hexagonal HfS₂ (P6₃mc, hexagonal), 2D form, 4 ML by r²SCAN+rVV10 (remark: doubtful) → CBM depth below vacuum 5.18 eV
rhombohedral AuGaTe₂(112̄0) slab (R3m, rhombohedral), film thickness 4.5 Å by DFT (PBE) → CBM depth below vacuum 3.84 eV
monoclinic AgSbBr₄ (P2/m, monoclinic), 2D form, layer number N = 1 by DFT-LDA → CBM depth below vacuum 4.91 eV
monoclinic AgInI₄ (P2/m, monoclinic), 2D form, 2 ML by HSE06@PBE → CBM depth below vacuum 4.82 eV
LiCuClBr (P3m1), (11-20) surface, 3.9 Å film by DFT (PBEsol) → CBM depth below vacuum 2.63 eV
rhombohedral InGa₂Al₂As₅(112̄0) slab (R3m, rhombohedral), film thickness 8.1 Å by DFT-LDA → CBM depth below vacuum 4.15 eV
ZnSiPAs, (11-20) film, about 8 Å thick (on the ordered crystal's own axes), with Bi for the outermost As by HSE06 hybrid DFT → CBM depth below vacuum 4.02 eV
trigonal GaAlP₂(112̄0) slab (P3m1, trigonal), film thickness 7.8 Å by PW91 → CBM depth below vacuum 3.69 eV
rhombohedral W₄Se₇S (R3m, rhombohedral), 2D form, 2 ML by r²SCAN+D3(BJ) (remark: doubtful) → CBM depth below vacuum 3.61 eV
Ge2Sb2Te5 (Cm), (010) surface, 12.0 Å film by DFT-LDA → CBM depth below vacuum 4.32 eV
monoclinic InSe (C2/m), sheet, 4 layers by PBE0@PBE → CBM depth below vacuum 3.68 eV; vs lab value: InSe (layered, R3m): electron affinity = 4.45 eV (few layers)
α-GeSe (Pnma), sheet, 4 layers by rev-vdW-DF2 → CBM depth below vacuum 3.92 eV; vs lab value: GeSe (Pnma): electron affinity = 4.27 eV (ionisation energy less the band gap)
GaAlN2 (Pmn21), (100) surface, 9.5 Å film by DFT-LDA → CBM depth below vacuum 3.86 eV
monoclinic ScAlN₂(010) slab (Cm, monoclinic), film thickness 15.2 Å by r2SCAN meta-GGA → CBM depth below vacuum 1.63 eV
CdZnS₂, (112̄0) thin film, roughly 8 angstroms thick, using the ordered phase's crystallographic axes, outermost sulfur atoms replaced by tellurium by HSE06@PBE → CBM depth below vacuum 3.34 eV
PbBr₂, 2D form by r2SCAN meta-GGA → CBM depth below vacuum 4.19 eV